First-principles data

| formula | space group | theory | result | experiment |
|---|---|---|---|---|
| Cu2O(SO4) | C2/m | r2SCAN+rVV10 | volume per atom 12 A^3/atom | volume = 11.94 Å³/atom (diffraction) |
| FeAuF6 | Fm-3m | r2SCAN+U | largest atomic magnetic moment 3.94 μ_B; net magnetization 0.27 T; magnetic energy difference ΔE = E_other − EFM (lowest-energy other order) 117 meV per magnetic atom | - |